Computed values

According to PBEsol+SOC, UPdBi2 (P4/nmm) has a magnetization M of 0.0 Bohr magnetons per atom.
At the PBEsol+SOC level, VPtSe2Te2 (P-3m1) shows a magnetization M of 0.2 Bohr magnetons per atom.
According to r2SCAN-L, Mn2Rh5Cu (I4/mmm) (remark: not the ground state) has a magnetization M of 0.0 Bohr magnetons per atom.
According to OFR2, MgIrRuMnC (Pmmm) (remark: not the ground state) has a magnetization M of 0.7 Bohr magnetons per atom.
At the DFT (LDA) level, VCuTe2 (P21/m) (udud magnetic order) shows a magnetization M of 0.0 Bohr magnetons per atom.
According to DFT-PBEsol, CrFe2Al (F-43m) (remark: doubtful) has a magnetization M of 0.7 Bohr magnetons per atom. In the lab, CrFe2Al (Fm-3m) shows a saturation moment per atom of 0.3952 μB (2 K, SQUID).
At the mBEEF level, InMnVCl6 (P312) shows a magnetization M of 0.8 Bohr magnetons per atom.
According to DFT-r2SCAN, FeGa4 (P4/mmm) has a magnetization M of 0.4 Bohr magnetons per atom.
At the r2SCAN-L level, CoNiIr (P3m1) shows a magnetization M of 1.0 Bohr magnetons per atom.
At the DFT-r2SCAN level, CrCo2PdN (P4/mmm) shows a magnetization M of 1.3 Bohr magnetons per atom.
According to PBEsol+SOC, Heusler MnCo2Ge has a magnetization M of 1.2 Bohr magnetons per atom. In the lab, it shows a saturation moment per atom of 1.28 μB.
At the DFT-HSE06 level, Sr3MgFe2O9 (P-3m1) (-3% (0001) biaxial strain) shows a magnetization M of 0.0 Bohr magnetons per atom.
At the SOGGA11 level, A-type gadolinium oxide (+1% (10-10) biaxial strain) shows a magnetization M of 2.8 Bohr magnetons per atom.
At the DFT-PBEsol level, MnAg3 (I4/mmm) (cell parameters taken from MnPd3) shows a magnetization M of 1.0 Bohr magnetons per atom.
At the MS-B86bl level, rutile vanadium dioxide (P42/mnm) (under +2.25% shear between [110] and [001]) shows a magnetization M of 0.3 Bohr magnetons per atom.
At the DFT-r2SCAN level, MgLa2CoO6 (R-3) (+0.8% uniaxial strain parallel to [0001]) shows a magnetization M of 0.1 Bohr magnetons per atom.
At the DFT-HSE06 level, CoPdNi4 (C2/m) (remark: doubtful: the cells may be in different spin or electronic states, so their differences needn't come from the stated change) shows a magnetization M of 0.9 Bohr magnetons per atom.
At the r2SCAN-L level, Zr2Ti2CrN5 (Cm) (↑↑↓) shows a magnetization M of 0.1 Bohr magnetons per atom.
At the DFT (LDA) level, HoCo3Cu2 (P6/mmm) shows a magnetization M of 1.3 Bohr magnetons per atom.
At the DFT-r2SCAN level, Ba2SrFeS6 (I4/m) shows a magnetization M of 0.4 Bohr magnetons per atom.
According to DFT-PBEsol, NaFeAs2O6 (R3) (remark: not the ground state) has a magnetization M of 0.5 Bohr magnetons per atom.
According to DFT-r2SCAN, AgMnTe2 (Cm) has a magnetization M of 0.0 Bohr magnetons per atom.
According to N12, MnPt7 (I4/mmm) (+1% uniaxial strain along [110]) has a magnetization M of 0.6 Bohr magnetons per atom.
At the DFT-HSE06 level, C14H24N2NiO15P4 (C2/c) (at 1.5 GPa) shows a magnetization M of 0.0 Bohr magnetons per atom.